Hf2TaC2N (No. 156) was studied in PET-OMAD-S (machine-learned potential), where its C44 equals 196.2 GPa, its Voigt-Reuss-Hill Poisson ratio ν_VRH equals 0.237, its longitudinal sound velocity vl (polycrystalline) equals 5.908 km s⁻¹, its aggregate shear-wave velocity VS equals 3.467 km s⁻¹ and its Debye temperature from elastic constants equals 506.4 K.
Within PBEsol+D3, GeSSe (P3m1) is found to have a C44 of 11.66 GPa and a Voigt-Reuss-Hill Poisson ratio ν_VRH of 0.274.
Within PET-MAD-S 1.6 (machine-learned potential), Ga2BP3 (P3m1) is found to have a C44 of 62.64 GPa, a Voigt-Reuss-Hill Poisson ratio ν_VRH of 0.224, a HV (empirical estimate) of 10.22 GPa, a longitudinal sound velocity vl (polycrystalline) of 6.982 km s⁻¹, an aggregate shear-wave velocity VS of 4.162 km s⁻¹ and a Debye temperature from elastic constants of 531.0 K.
Within PET-MAD-S 1.6 (machine-learned potential), TiNbN2 (titanium niobium nitride) (No. 164) is found to have a C44 of 163.0 GPa, a Voigt-Reuss-Hill Poisson ratio ν_VRH of 0.186, a longitudinal sound velocity vl (polycrystalline) of 8.493 km s⁻¹, an aggregate shear-wave velocity VS of 5.273 km s⁻¹ and a Debye temperature from elastic constants of 801.0 K.
the Ga-Ni compound Ga3Ni2 (No. 164) was studied in PET-OMAD-S (machine-learned potential), where its C44 equals 58.48 GPa, its Voigt-Reuss-Hill Poisson ratio ν_VRH equals 0.290, its longitudinal sound velocity vl (polycrystalline) equals 5.143 km s⁻¹, its aggregate shear-wave velocity VS equals 2.796 km s⁻¹ and its Debye temperature from elastic constants equals 389.8 K.
Within PET-OMat-S (machine-learned potential), Ga2AlP2N (No. 119) is found to have a C44 of 70.53 GPa, a Voigt-Reuss-Hill Poisson ratio ν_VRH of 0.250, a HV (empirical estimate) of 8.618 GPa, a longitudinal sound velocity vl (polycrystalline) of 6.682 km s⁻¹, an aggregate shear-wave velocity VS of 3.858 km s⁻¹ and a Debye temperature from elastic constants of 491.2 K.
CdZnSSe (R3m) was studied in PET-OMAD-S (machine-learned potential), where its C44 equals 19.50 GPa, its Voigt-Reuss-Hill Poisson ratio ν_VRH equals 0.334, its longitudinal sound velocity vl (polycrystalline) equals 4.168 km s⁻¹, its aggregate shear-wave velocity VS equals 2.079 km s⁻¹ and its Debye temperature from elastic constants equals 242.6 K.
Within LDA, the Zr-Ni-Ga compound ZrNi2Ga (No. 225) (with the lattice vectors of TiNi2Ga) is found to have a C44 of 68.13 GPa, a maximum local spin moment of 0.000 Bohr magnetons, a Voigt-Reuss-Hill Poisson ratio ν_VRH of 0.408, a longitudinal sound velocity vl (polycrystalline) of 6.216 km s⁻¹, an aggregate shear-wave velocity VS of 2.455 km s⁻¹ and a Debye temperature from elastic constants of 362.5 K. As measured, unstrained ZrNi2Ga (cubic L2_1 Heusler, Fm-3m) has a Debye temperature of 300 K (calorimetric, low-temperature specific heat in field above Hc2).
Within PBEsol, LaSe (lanthanum selenide) (No. 225) (with the lattice vectors of LaSb) is found to have a C44 of 17.32 GPa, a direction-averaged Drude plasma frequency of 4.481 eV, a directionally averaged resistivity–mean free path product of 13.57 10⁻¹⁶ Ω m², a Voigt-Reuss-Hill Poisson ratio ν_VRH of 0.172, a longitudinal sound velocity vl (polycrystalline) of 3.118 km s⁻¹ and an aggregate shear-wave velocity VS of 1.962 km s⁻¹.
Within PBEsol, ZrSiC2 (R3m) (+0.75% uniaxial strain along [0001]) is found to have a C44 of -20.07 GPa, an energy relative to the unstrained structure of 0.695 meV per atom and a uniaxial stress σ (positive in tension) of 2.346 GPa.
Within PBEsol, the Li-Ag-Pb compound Li2AgPb (No. 216) is found to have a C44 of 39.92 GPa and a Voigt-Reuss-Hill Poisson ratio ν_VRH of 0.319.
HfMoN2 (hafnium molybdenum nitride) (No. 187) was studied in SevenNet-0 (machine-learned potential), where its C44 equals 61.38 GPa, its Voigt-Reuss-Hill Poisson ratio ν_VRH equals 0.383, its longitudinal sound velocity vl (polycrystalline) equals 6.979 km s⁻¹, its aggregate shear-wave velocity VS equals 3.035 km s⁻¹ and its Debye temperature from elastic constants equals 462.6 K.